First-principles data

According to DFT-HSE06, Mn2Al3Ga3 (space group Cmm2) has a theoretical energy gap of 0.0 eV.
At the DFT-r2SCAN level, ScGaWO6 (space group P-31c) shows a theoretical energy gap of 3.1 eV.
According to HISS, CeSi2 (space group I4_1/amd) has a theoretical energy gap of 0.0 eV. Experimentally, CeSi2 (I41/amd) has a band gap of 0 eV (a metal, no gap).
According to vdW-DF2, As2Se3 (space group C2/m) (-2% strain applied along the [010] axis) has a theoretical energy gap of 0.6 eV. In experiments on unstrained As2Se3 (amorphous), the optical gap is 1.7 eV (optical absorption edge).